Computed values

According to PBE0, Hg substituting for Zn in chalcopyrite ZnSiP2 (space group I-42d) (1 in 10) has a calculated maximum gap around the Fermi energy of 2.668 eV and a calculated energy of the lowest unoccupied state relative to the highest occupied state of 2.668 eV. In experiments on undoped ZnSiP2 (chalcopyrite, I-42d), the band gap is 2.07 eV. At the CAM-B3LYP level, the point defect N_Se (next to 2 Pd and 1 Sn) in PdSnSe4 (space group C2/m) (1 in 24) shows a calculated maximum gap around the Fermi energy of 2.467 eV, a calculated energy of the lowest unoccupied state relative to the highest occupied state of 2.467 eV, a total spin magnetic moment of the cell of 1 μ_B and a largest atomic spin magnetic moment of 0.817 μ_B. At the DD-r²SCANH+SOC level, a neutral Ga-on-Al antisite in Ga3AlP2Sb2 (space group Pmm2) (32-atom cell) shows a calculated maximum gap around the Fermi energy of 0.805 eV and a calculated energy of the lowest unoccupied state relative to the highest occupied state of 0.805 eV. According to HSE06, ScAgSnS4 (space group Imma) has a calculated maximum gap around the Fermi energy of 0.967 eV and a calculated energy of the lowest unoccupied state relative to the highest occupied state of 0.967 eV. According to MS-B86bl, the point defect Pb_Sc in zircon-type scandium vanadate (12.5% Pb) has a calculated maximum gap around the Fermi energy of 1.527 eV and a calculated energy of the lowest unoccupied state relative to the highest occupied state of 0.270 eV. In the lab, undoped ScVO4 (I41/amd) shows an optical gap of 3.49 eV (77 K, lowest band of the luminescence excitation spectrum). According to HSE06, FrK2As (space group Fm-3m) has a calculated maximum gap around the Fermi energy of 1.103 eV and a calculated energy of the lowest unoccupied state relative to the highest occupied state of 1.103 eV. According to PBEsol, the point defect Se_P in Ga3NP2 (space group Imm2) (1 in 10) has a calculated maximum gap around the Fermi energy of 0.293 eV and a calculated energy of the lowest unoccupied state relative to the highest occupied state of 0.000 eV. According to HSE06, the point defect Te_P (site 1 of 2) in Ga3Al2P2As3 (space group Cm) (1 in 6) has a calculated maximum gap around the Fermi energy of 2.038 eV and a calculated energy of the lowest unoccupied state relative to the highest occupied state of 0.000 eV. At the rev-vdW-DF2 level, Br substituting for S in Cs2TaSI5 (space group I4mm) (1 in 4) (remark: doubtful: the moment doesn't fit the electron count, so bands are partly filled on this k-mesh) shows a calculated maximum gap around the Fermi energy of 0.834 eV and a calculated energy of the lowest unoccupied state relative to the highest occupied state of 0.000 eV. According to HISS, the point defect In_Lu in scheelite lutetium phosphate (1 in 4) has a calculated maximum gap around the Fermi energy of 6.448 eV and a calculated energy of the lowest unoccupied state relative to the highest occupied state of 6.448 eV. As measured, undoped LuPO4 (I41/amd) has an optical gap of 8.6 eV (host exciton creation energy). At the RS-DDH level, Cs3H2F (space group P-3m1) shows a calculated maximum gap around the Fermi energy of 5.411 eV and a calculated energy of the lowest unoccupied state relative to the highest occupied state of 5.411 eV. At the CAM-B3LYP level, scheelite lutetium orthovanadate shows a calculated maximum gap around the Fermi energy of 7.355 eV and a calculated energy of the lowest unoccupied state relative to the highest occupied state of 7.355 eV. Measurements on LuVO4 (I41/amd) find a band gap of 3.8 eV (single crystal).